hexagonal Au2 La1 Zn3 [P6/mmm, hexagonal] / r²SCAN+SOC / average volume per atom: 19 Å³/atom
hexagonal Rh (rhodium) [P63/mmc, hexagonal], (0001) biaxial strain, ε = -2% / MEAM (force field) / average volume per atom: 13 Å³/atom [experiment: unstrained Rh (Fm-3m): volume = 13.75 Å³/atom (diffraction)]